Within SevenNet-0 (machine-learned potential), ordered Si₀.₅Ge₀.₅ (space group #51) ((2,2) superlattice) is found to have a bulk modulus of 68 GPa.

Within PBEsol, ordered MgS₀.₅Te₀.₅ (space group #160) is found to have a calculated bandgap of 1.38 eV.

Within PBEsol, Pb₃CdTe₂Se₂ (space group #8) ((1,1) superlattice) is found to have a reciprocal of the direction-averaged inverse hole effective mass of 0.162 m₀.

Within r2SCAN, Cs₂Ta₂Se₃S₃ (space group #156) ((1,1) superlattice) is found to have an average volume per atom of 30.4 Å³/atom.

Within PBEsol, eta-AuSn₄ (space group #68) (remark: doubtful: it includes the strain energy of another functional's geometry) is found to have a heat of formation of -0.11 eV per atom. Experiment gives AuSn4 (Aea2) a formation enthalpy of -39.5 kJ/mol (solution calorimetry).

Within revPBE+D3(BJ), SnGePAs (space group #8) is found to have a near-Fermi-level density of states (DOS, window half-width ≈ 0.4 eV) of 0.267 states/eV per atom.

Within r2SCAN+D3(BJ), a sheet of CdCl2 (two layers, parallel, Cl over Cd) is found to have a cell parameter a of 3.831 Å, an avg. NN distance rNN of 2.643 Å, a vertical distance between the top and bottom atoms of 8.786 Å and a vertical separation of the two layer centers of 5.887 Å.

ordered Mg₀.₅Hg₀.₅O (space group #156) was studied in PBE (remark: doubtful: it includes the strain energy of another functional's geometry), where its heat of formation equals -1.35 eV per atom.